Simulation summary

crystal	symmetry	method	remark	result	expt.
tetragonal AgKPRbS<sub>4</sub>	#82	DFT (r2SCAN)	-	net moment 0.00 μB/atom	-
rhombohedral Be<sub>2</sub>Ni<sub>3</sub>Si<sub>2</sub>	#166	DFT (r2SCAN)	-	energy of formation -0.46 eV/atom	-
ZnAu(CN)3	Ima2	PBE0	-	band gap by PBE0 6.05 eV	-
SbTe	P-3m1	DFT (r2SCAN)	-	width of the hyperbolic range of photon energy 0.00 eV; chroma C* 2; lightness L* 90; redness a* -1; yellowness b* -2; share of sunlight that a flat surface absorbs 28 %	-
orthorhombic CaLiSb	#62	hybrid DFT (HSE06)	-	calculated least direct gap 1.21 eV; calculated band gap with spin-orbit coupling 1.05 eV	-
orthorhombic BiPdSr	#62	r2SCAN+rVV10	-	net moment 0.00 μB/atom	-
monoclinic B<sub>2</sub>BeO<sub>6</sub>Th	#4	r2SCAN, of the electrons alone, at long wavelengths	-	refractive index 1.993; birefringence 0.029	-
tetragonal BaIn<sub>2</sub>Mg<sub>2</sub>	#139	DFT (r2SCAN)	-	volume 29.9 Å³/atom	-
trigonal Na<sub>3</sub>O	#164	r2SCAN+rVV10	-	volume 20.4 Å³/atom	-
tetragonal AgAlHg<sub>2</sub>Se<sub>4</sub>	#121	r2SCAN+D4, averaged at 300 K	-	mean hole mass 1.15 mₑ	-
monoclinic AcCsGeSe<sub>4</sub>	#4	r2SCAN, an upper bound	-	barrier to reversing the polarisation 2.8 meV per atom	-
SrPd3P	P4mm	DFT (r2SCAN)	-	volume 18.9 Å³/atom	-
YAlSiTe	P3m1	hybrid DFT (HSE06)	-	calculated least direct gap 1.28 eV	-
trigonal cesium hexafluoroplatinate(IV) (Cs<sub>2</sub>PtF<sub>6</sub>)	#164	DFT (r2SCAN)	without LO-TO splitting	top optical phonon 578 cm-1	highest zone-centre phonon 590.7 cm⁻¹ (low-temperature Raman)
NaAcSb2S	P4/nmm	r2SCAN+rVV10	-	density 6.49 g/cm³; cohesive energy 3.99 eV/atom; states at Fermi level 0.244 per eV per atom	-
hexagonal AuSbSn	#194	DFT (r2SCAN)	-	net moment 0.00 μB/atom	-